Computed values

Compound  Symmetry  Case  lab value  Functional  Remark  Result
AgBiP2Se6  R-3  -  -  BEEF-vdW  -  formation energy from the elements -0.19 eV per atom
rhombohedral potassium metaborate (KBO2)  #167  -  formation enthalpy = -981.6 kJ/mol (298.15 K)  r²SCAN  -  formation energy from the elements -2.46 eV per atom
cubic La-V-Al compound LaV2Al20  #227  -  -  vdW-DF-cx  -  magnetic moment per atom 0.00 Bohr magnetons per atom
orthorhombic barium mercury sulfide (Ba2HgS5)  #62  -  volume = 27.67 Å³/atom (293 K, diffraction)  r²SCAN  -  atomic volume 28.1 Å3/atom
cubic spinel cadmium chromite  -  -  a = 8.6 Å (H1_1 (spinel type), diffraction)  r²SCAN+D3  -  a 8.583 Å
tremolite Ca2Mg5Si8O22(OH)2  -  -  -  PBE+D3  -  ε_∞ 2.77
C15 ScCo2  -  -  a = 6.921 Å (C15 Cu2Mg type)  r²SCAN+D3  -  a 6.855 Å
NaGe3P3  Pmc21  -  -  rev-vdW-DF2  -  formation energy from the elements -0.18 eV per atom
L12 NbRh3  -  -  volume = 14.43 Å³/atom (diffraction)  rVV10  -  atomic volume 15.1 Å3/atom
alpha-arsenic telluride  #12  -  formation enthalpy = -37.7 kJ/mol (monoclinic, 298.15 K)  PBE0  -  formation energy from the elements 0.01 eV per atom
manganese aluminate spinel  #227  -  ordered moment = 3.3 μB (spinel, for Mn, neutron diffraction)  r²SCAN  -  Mn spin magnetic moment m_s 3.95 Bohr magnetons
Fe2GeO4  Fd-3m  -  volume = 10.63 Å³/atom (diffraction)  GGA-PBE  -  atomic volume 10.8 Å3/atom
monoclinic rubidium indium sulfide (RbInS2)  #15  based on the r²SCAN-rVV10 crystal structure  -  r²SCANh  -  calculated band gap E_g 3.34 eV
α-BiB3O6  C2  -  -  revPBE  it relaxed far from the starting structure  formation energy from the elements -2.02 eV per atom
triclinic potassium gold tin sulfide (K2Au2SnS4)  #2  -  -  HSEsol  -  calculated minimum direct energy gap 2.99 eV
demicheleite-(Br) (BiSBr)  Pnma  -  formation enthalpy = -168.2 kJ/mol (powder, 298 K, decomposition pressure measurements)  GGA-PBE  it relaxed far from the starting structure  formation energy from the elements -0.55 eV per atom
tetragonal Tl2TeBr6  #128  -  a = 7.468 Å (X-ray powder diffraction)  HSE  -  a 7.555 Å; cell length c 11.198 Å
BaTm2ZnO5  Pnma  -  -  B3LYP  of the electrons alone, at long wavelengths  refr. index 1.98; optical anisotropy Δn 0.0141
Cr3Si-type trimolybdenum silicide  -  -  formation enthalpy = -116.4 kJ/mol, or -0.3016 eV/atom (298 K, Knudsen effusion)  HSE  -  formation energy from the elements -0.34 eV per atom
spinel CoCr2O4  Fd-3m  -  -  r²SCAN+rVV10  -  atomization energy per atom 5.58 eV per atom
hexagonal yttrium disilicide  -  -  volume = 17.53 Å³/atom (diffraction)  revPBE  -  atomic volume 19.5 Å3/atom
rutile-type manganese(II) fluoride  -  -  formation enthalpy = -189 kcal/mol (single crystal, 298 K)  revPBE  -  formation energy from the elements -2.31 eV per atom
defect chalcopyrite HgGa2S4  I-4  -  volume = 22.21 Å³/atom (diffraction)  revPBE+D3  -  atomic volume 21.9 Å3/atom
tetragonal Nd4InSbS9  #96  -  a = 10.072, c = 27.829 Å (293 K, diffraction)  AM05  -  a 10.077 Å; cell length c 27.745 Å
hexagonal titanium indium carbide (Ti2InC)  #194  -  -  HSE06+D3  -  formation energy from the elements -0.84 eV per atom
monoclinic niobium triselenide (NbSe3)  #11  -  -  vdW-DF3-opt2  -  bulk modulus 48 GPa
cubic Ni-Nb-Al compound Ni2NbAl  #225  -  -  PET-OMat (a learned potential that was trained on PBE), at its own relaxed structure and not DFT's  -  formation energy from the elements -0.43 eV per atom
PdCrO2 delafossite  -  -  -  RPBE  -  bulk modulus 154 GPa
zinc-blende GaAs  F-43m  -  longitudinal speed of sound = 5.24 km/s, transverse speed of sound = 3.35 km/s (300 K), Debye temperature = 360 K (300 K)  PBE+D3  -  v_L 4.87 km/s; transverse sound velocity v_t 2.84 km/s; θ_D 328 K
NaCl-type ytterbium arsenide  -  -  C11 = 250.5 GPa (NaCl structure, single crystal, Brillouin scattering), C12 = 147.8 GPa (NaCl structure, single crystal, Brillouin scattering)  GGA-PBEsol  -  rigidity modulus μ of the isotropic aggregate 33.2 GPa; tensile modulus (isotropic) 85.3 GPa; Poisson's ratio of a randomly oriented polycrystal 0.282; elastic modulus C11 167 GPa; elastic modulus C12 14.4 GPa; elastic modulus C13 14.4 GPa
cubic CsPbCl3  Pm-3m  -  volume = 35.22 Å³/atom (diffraction)  HSE  -  atomic volume 37.0 Å3/atom
cubic La-In compound LaIn3  #221  -  -  r²SCAN0  -  atomic volume 26.9 Å3/atom